Within r²SCAN, EuAu4Ge2 (space group Cmmm) is found to have a largest local moment of 6.82 μB, a magnetic polarization J of 0.00 T, a Fermi-level spin polarization magnitude of 0.0 % and a magnetic energy difference ΔE = E_other − E_FM (lowest-energy other order) of -3 meV per magnetic atom.
Within r²SCAN+rVV10, CsRbO (space group R3m) is found to have a mass density of 4.41 g/cc, an E_compound − E_competing phases of 25 meV per atom and an atomisation energy per atom of 2.62 eV atom⁻¹.
Ba2N (space group R-3m) was studied in r²SCAN+rVV10, where its E_form equals -0.64 eV atom⁻¹.
Bi2O2S (space group Amm2, No. 38) was studied in r²SCAN+rVV10, where its volume equals 18.9 Å^3/atom.
Be7Ni8Os8Ta6 (space group Fm-3m, No. 225) was studied in r²SCAN, where its E_form equals -0.28 eV atom⁻¹.
MnFeP4 (space group P21212) was studied in GGA-PBE, where its mass density equals 5.00 g/cc, its atomisation energy per atom equals 4.30 eV atom⁻¹ and its N(E_F) equals 0.21 per eV per atom.
Within r²SCAN, AgCa2Pd2 (space group Immm, No. 71) is found to have an E_form of -0.61 eV atom⁻¹.
BrIRb2 (space group R-3m, No. 166) was studied in G0W0 with spin-orbit coupling, where its calculated energy gap equals 6.26 eV.
Within r²SCAN, EuLiSb (space group P-6m2, No. 187) is found to have a rigidity modulus of 26.7 GPa and a modulus of elasticity in tension of 64 GPa.
CoPd3Sn4 (space group Pm, No. 6) was studied in r²SCAN, where its largest local moment equals 1.20 μB, its magnetic polarization J equals 0.00 T, its Fermi-level spin polarization magnitude equals 0.0 % and its magnetic energy difference ΔE = E_other − E_FM (lowest-energy other order) equals -39 meV per magnetic atom.
Within r²SCAN, LiBeN (space group P21/c) is found to have a mass density of 1.97 g/cc, an E_compound − E_competing phases of -84 meV per atom and an atomisation energy per atom of 4.39 eV atom⁻¹.
Within r²SCAN, KS4SiY (space group P21, No. 4) is found to have an E_form of -1.65 eV atom⁻¹.
Within vdW-DF3-opt2, Cl2OTa (space group C2/m, No. 12) is found to have a calculated E_g (direct) of 0.86 eV.
Al2H8Mg (space group C2, No. 5) (non-spin-polarized) was studied in vdW-DF-cx, where its E_form equals -0.01 eV atom⁻¹. Experimentally, Al2H8Mg (P-3m1) has a formation enthalpy of -80.33 kJ/mol (powder, Calvet microcalorimetry).
LiV2F6 (space group P42nm) was studied in PBE+U, where its mass density equals 3.46 g/cc.
O6TeTl2 (space group P312, No. 149) was studied in r²SCAN, where its E_form equals -0.86 eV atom⁻¹.